Simulation summary

Zr8Co2FeNi [P422] was studied in HSE03, where its mean atomic volume equals 18.4 A^3/atom.
Within DFT-r2SCAN, ScNbB2 [Amm2] is found to have a mean atomic volume of 12.3 A^3/atom.
Bi2S3 [R-3m] was studied in HSE06+D3, where its mean atomic volume equals 26.4 A^3/atom. Experimentally, Bi2S3 (Pnma) has a volume of 25.11 Å³/atom (diffraction).
GdCuO2 [P63/mmc] (-3% biaxial strain in the (0001) plane) was studied in DFT-HSE06, where its mean atomic volume equals 15.5 A^3/atom.
Within DFT-HSE06, ordered Ba0.5Sr0.5CaGe [Pmn21] is found to have a mean atomic volume of 32.3 A^3/atom.
Within DFT-HSE06, ordered KCaI2.5Br0.5 [P1] is found to have a mean atomic volume of 44.5 A^3/atom.
Ag2CdGeSeTe3 [Cm] (+1% uniaxial strain along [100]) was studied in DFT-PBEsol, where its mean atomic volume equals 29.8 A^3/atom.
Mg3Y2Hf [P4/mmm] was studied in mBEEF, where its mean atomic volume equals 25.0 A^3/atom.
SiH3I [Pmn21] (at 1.5 GPa) was studied in r2SCAN+D3(BJ), where its mean atomic volume equals 16.9 A^3/atom. Experimentally, SiH3I (P21/c) at ambient pressure has a volume of 19.59 Å³/atom (diffraction).
Ag2SeI4 [I4/m] was studied in optB88-vdW, where its mean atomic volume equals 35.7 A^3/atom.
Pb4GeCSn2 [R3m] was studied in DFT-HSE06, where its mean atomic volume equals 32.0 A^3/atom.
silicon carbide [P-6m2] (at 4 GPa) was studied in rev-vdW-DF2, where its mean atomic volume equals 12.5 A^3/atom. In the lab, SiC (R3m) at ambient pressure shows a volume of 10.33 Å³/atom (diffraction).